First-principles data

crystal, space group, system, experimental value, functional, remark, computed energy gap [eV]
thallium sodium lead iodide TlNaPb2I6, #123, -, -, DFT (PBEsol), -, 1.3
aluminum cadmium indium oxide AlCd2InO5, #194, -, -, mBJ, -, 1.9
ordered Sc0.25In0.75N, #8, +0.8% biaxial strain in the (001) plane, -, DFT (PBEsol), -, 0.7
barium lead titanium oxide BaPbTi2O6, #99, -, -, DFT (PBEsol), -, 1.8
cubic PbTiO3, Pm-3m, -, -, DFT-LDA, -, 1.6
2H-CuGaO2, P63/mmc, -, "CuGaO2 (phase not stated): optical gap = 3.6 eV (direct absorption edge, at F and L points)", DFT-LDA, -, 1.2
WS2, P63/mmc, +1.2% biaxial strain in the (0001) plane, "unstrained WS2 (2H, P63/mmc): band gap = 1.35 eV (single crystal, 300 K, indirect, optical absorption)", optB88-vdW, -, 0.9
ordered Sn0.5Si0.5C, #160, +0.8% biaxial strain in the (0001) plane, -, PBE0@PBE, -, 2.4
titanium tin oxide Ti3SnO8, #71, -, -, r²SCAN+D3(BJ), -, 2.2
intermetallic Mg3Li2Au, #164, +1.5% biaxial strain in the (10-10) plane, -, LAK, -, 0.0
Sr2NbRuO6, I4/m, -, -, HSEsol, -, 0.0
Al2SeS, P-6m2, -, -, GW (G₀W₀@PBE), -, 2.1
C, #227, -, "band gap = 5.48 eV (diamond, 298 K)", DFT (PBEsol), -, 4.0
lanthanum silver oxide LaAgO2, #166, +1% uniaxial strain along [0001], -, HSE06@PBE, -, 4.3
Cs2Cd2Cl3Br3, Pmm2, -, -, HSE06@PBE, -, 2.2
strontium titanium oxide SrTiO3, #6, on the lattice of BaTiO3, unstrained SrTiO3 (perovskite): band gap = 3.2 eV (approximate value), GW (G₀W₀@PBE), -, 3.6
platinum tin vanadium selenide PtSnV2Se8, #156, -2% biaxial strain in the (0001) plane, -, rev-vdW-DF2, -, 0.0
beta-Si3N4, P63/m, started as P63/m, "Si3N4 (Fd-3m): band gap = 4.85 eV (powder, soft X-ray emission and absorption)", AM05, -, 4.0
intermetallic Ti3Mn3Sn2, #187, +1% uniaxial strain along [0001], -, DFT (PBEsol), doubtful, 0.0
anatase (TiO2), -, "-3% biaxial strain in the (110) plane, other dimensions held", "unstrained TiO2 (anatase, I41/amd): band gap = 3.2 eV", RPBE, -, 2.1
barium zirconium lead oxide Ba2ZrPbO6, #225, +1.5% biaxial strain in the (111) plane, -, DFT (PBEsol), -, 2.1
TiBa6SiO10, #121, -, -, DFT (r2SCAN), -, 3.3
SnBaCO, #156, -, -, LDA (VWN), -, 0.0
ordered Cd0.75Zn0.25S, #156, "+2.4% biaxial strain in the (0001) plane, other dimensions held", -, mBJ, -, 2.9